First-principles data

Task: estimate the rigid-ion Morse (force field) result for Li2O (Pnma) (+1.2% biaxial strain in the (001) plane).
Answer: volume 7.9 Å³/atom
In the lab, unstrained Li2O (Fm-3m) shows a volume of 8.22 Å³/atom (diffraction).

Q: What does DFT (PBEsol) give for YTlSSe (P6̄m2, No. 187)?
A: The hole mass (harmonic mean over directions) is 0.288 m_e, the shear modulus (Hill average) is 25.72 GPa, the Young's modulus (Hill average) is 65.42 GPa, the elastic constant C11 is 79.96 GPa and the elastic constant C12 is 29.34 GPa.